According to HSE06@PBE, Sb_Bi (q = 0) (site 1 of 2) in GeBi2Sb2Te7 in P3m1 (36-site supercell) has a calculated largest eigenvalue gap in the neighborhood of the Fermi level of 0.434 eV and a calculated gap between the highest occupied and lowest unoccupied levels of 0.434 eV.
According to HSE06@PBE, Va_Al (q = 0) in Ga2AlN3 in I-4m2 (30-site supercell) has a calculated largest eigenvalue gap in the neighborhood of the Fermi level of 1.873 eV, a calculated gap between the highest occupied and lowest unoccupied levels of 1.020 eV, a M_tot per cell of 3 μB and a maximum local spin moment of 0.223 μB. Experimentally, Ga2AlN3 (alloy, P63mc) has a band gap of 4.09 eV (film, photoluminescence peak).
At the r²SCAN+D3(BJ)-ATM level, F_i (q = 0) in Cd3BeS2Se2 in Cmm2 (32-site supercell) shows a calculated largest eigenvalue gap in the neighborhood of the Fermi level of 1.744 eV and a calculated gap between the highest occupied and lowest unoccupied levels of 0.000 eV.
According to AM05, a neutral In vacancy (site 1 of 3) in In3GaO6 in R3 (40-atom cell) has a calculated largest eigenvalue gap in the neighborhood of the Fermi level of 1.177 eV and a calculated gap between the highest occupied and lowest unoccupied levels of 0.000 eV.
At the PBE level, C_N (site 1 of 4) in GeSi2N4 in P21/m (12.5% C-doped) shows a calculated largest eigenvalue gap in the neighborhood of the Fermi level of 1.754 eV and a calculated gap between the highest occupied and lowest unoccupied levels of 0.000 eV.
According to r2SCAN, H_i (q = 0) in cubic AlN in F-43m (54-site supercell) has a calculated largest eigenvalue gap in the neighborhood of the Fermi level of 3.864 eV and a calculated gap between the highest occupied and lowest unoccupied levels of 0.000 eV. When undoped AlN (zincblende, F-43m) is measured, the band gap is 5.34 eV.
At the HSE06@PBE level, Va_O (q = 0) (site 2 of 6) in MgZn5O6 in P3m1 (36-site supercell) shows a calculated largest eigenvalue gap in the neighborhood of the Fermi level of 2.307 eV and a calculated gap between the highest occupied and lowest unoccupied levels of 2.307 eV.
At the PBE0 level, Va_S (q = 0) (next to 3 Mo) in ordered W0.5Mo0.5S2 in P-6m2 (24-atom simulation cell, -3% equibiaxial strain parallel to (0001)) shows a calculated largest eigenvalue gap in the neighborhood of the Fermi level of 1.580 eV and a calculated gap between the highest occupied and lowest unoccupied levels of 1.580 eV. In the lab, undoped W0.5Mo0.5S2 (alloy, P63/mmc) shows a band gap of 1.4 eV (photoluminescence at ambient conditions).
According to r2SCAN, ordered Cd0.5Zn0.5Se in R3m has a calculated largest eigenvalue gap in the neighborhood of the Fermi level of 1.095 eV and a calculated gap between the highest occupied and lowest unoccupied levels of 1.095 eV. When Cd0.5Zn0.5Se (alloy, F-43m) is measured, the band gap is 2.1 eV (experimental value quoted from Adachi's 2009 compilation).
At the GFN1-xTB (tight binding) level, Ta substituting for W in WMoS2Se2 in P-3m1 (1 in 6) shows a calculated largest eigenvalue gap in the neighborhood of the Fermi level of 1.137 eV and a calculated gap between the highest occupied and lowest unoccupied levels of 0.000 eV. Experiment gives WMoS2Se2 (alloy, P63/mmc) an optical gap of 1.74 eV (nanostructure, UV-Vis absorbance).
At the MS2 level, ZnSb2O4 in P42/mbc shows a calculated largest eigenvalue gap in the neighborhood of the Fermi level of 2.736 eV and a calculated gap between the highest occupied and lowest unoccupied levels of 2.736 eV.
At the HSE06 level, MgCdZnTe3 in P3m1 shows a calculated largest eigenvalue gap in the neighborhood of the Fermi level of 1.929 eV and a calculated gap between the highest occupied and lowest unoccupied levels of 1.929 eV.
At the HSE06@PBE level, Sb substituting for Ge (site 1 of 5) in Si7Ge5N16 in P1 (1 in 5) shows a calculated largest eigenvalue gap in the neighborhood of the Fermi level of 2.369 eV, a calculated gap between the highest occupied and lowest unoccupied levels of 1.046 eV, a M_tot per cell of 0.994 μB and a maximum local spin moment of 0.192 μB.
According to PBEsol, ScCu2InO4 in P-3m1 has a calculated largest eigenvalue gap in the neighborhood of the Fermi level of 0.729 eV and a calculated gap between the highest occupied and lowest unoccupied levels of 0.729 eV.
According to HSE06@PBE, tetragonal ZrO2 has a calculated largest eigenvalue gap in the neighborhood of the Fermi level of 6.096 eV and a calculated gap between the highest occupied and lowest unoccupied levels of 6.096 eV. As measured, it has a band gap of 5.8 eV (tetragonal).
According to mBJ, Al_Ti in Ni2TiO4 in Fd-3m (12.5% Al-doped) has a calculated largest eigenvalue gap in the neighborhood of the Fermi level of 2.925 eV and a calculated gap between the highest occupied and lowest unoccupied levels of 0.000 eV.